DFT results

sodium magnesium indium sulfide (Na₂MgIn₂S₅) in R3m by r2SCAN+rVV10 (remark: the crystal is unstable) -> energy to release solid elemental sulfur 1.56 eV per S atom
MoS2 in R3m by PBE -> E_f -0.9 eV/atom; vs measured: MoS2 (P63/mmc): formation enthalpy -65.8 kcal/mol, or -0.951 eV/atom (298 K, crystalline, fluorine bomb calorimetry)
LiInS2 in Pna21 by r²SCAN -> ion-clamped dielectric constant (r²SCAN) 4.62
KCu6As3 in Cm by PBEsol -> E_f -0.1 eV/atom
Nb₂SiTe₄ in P2₁/c by r2SCAN+rVV10 -> calculated density 6.58 g/cc, formation energy with respect to competing phases -26 meV per atom, E_coh per atom 4.62 eV/atom
vanadium bromide (VBr₃) in P1̄ by r2SCAN+U -> E_f -1.1 eV/atom; vs measured: VBr3 (R-3): formation enthalpy -447.9 kJ/mol (298 K)
CsFe2OCl5 in C2/m by r2SCAN+U+rVV10 -> net magnetization 0.0 μB per atom
nickel zinc antimonide (NiZnSb) in F4̄3m by PBE -> calculated density 7.73 g/cc, formation energy with respect to competing phases -19 meV per atom, E_coh per atom 3.08 eV/atom, density of states at the Fermi energy 0.40 per eV per atom
cubic antiperovskite Rb₃OBr by HSE06 -> theoretical minimum direct band gap 1.58 eV
barium ruthenium oxide (BaRu₂O₆) in P3̄1m by r²SCAN -> maximum local magnetic moment 1.38 μB, spontaneous magnetization 0.00 T, ferromagnetic stabilization energy relative to the lowest competing magnetic order -254 meV per magnetic atom
Cs₂Tl₅SbF₁₀ in P4mm by r2SCAN+rVV10 -> net magnetization 0.0 μB per atom
Li₄Sr₃Ge₂N₆ in C2/m by r²SCAN -> cell volume per atom 13 Å3/atom; vs measured: volume 12.94 Å³/atom (diffraction)
barium iron rhenium oxide (Ba₃Fe₂ReO₉) in P6₃/mmc by r²SCAN (remark: the magnetic order is undecided) -> maximum local magnetic moment 3.76 μB, spontaneous magnetization 0.00 T, absolute DOS spin polarization at E_F 0.0 %, ferromagnetic stabilization energy relative to the lowest competing magnetic order -1 meV per magnetic atom
lanthanum cobalt nickel phosphide (LaCoNiP₂) in I4̄m2 by r²SCAN -> calculated density 6.56 g/cc, formation energy with respect to competing phases 10 meV per atom, E_coh per atom 5.05 eV/atom, density of states at the Fermi energy 0.42 per eV per atom
potassium nitride (KN₃) in P4/mmm by r²SCAN -> calculated density 1.96 g/cc, formation energy with respect to competing phases 25 meV per atom, E_coh per atom 3.97 eV/atom; vs measured: KN3 (I4/mcm): density 2.04 g/cm³ (293 K)
cerium gold silicide (CeAu₂Si₂) in I4/mmm by PBE -> cell volume per atom 19 Å3/atom; vs measured: volume 18.89 Å³/atom (diffraction)
LiCu(BF₄)F₂ in Ama2 by r²SCAN -> theoretical minimum direct band gap 2.03 eV
intermetallic TmPt₂Cd in Fm3̄m by PBE -> bulk elastic modulus 124 GPa
GeOS in R3̄ by r²SCAN -> cell volume per atom 20 Å3/atom
Hg3O2Cl2 in P21/c by r²SCAN -> E_f -0.6 eV/atom
B2 RbCl by r2SCAN+rVV10 -> net magnetization 0.0 μB per atom
niobium vanadium sulfide (NbVS₂) in Pnnm by r²SCAN -> net magnetization 0.0 μB per atom
NaCl-type TlBr by HSE06 -> theoretical minimum direct band gap 2.87 eV; vs measured: TlBr (Pm-3m): smallest direct gap 3.05 eV (optical)
Ba3CrTe5 in P63/mcm by r2SCAN+rVV10 -> net magnetization 0.0 μB per atom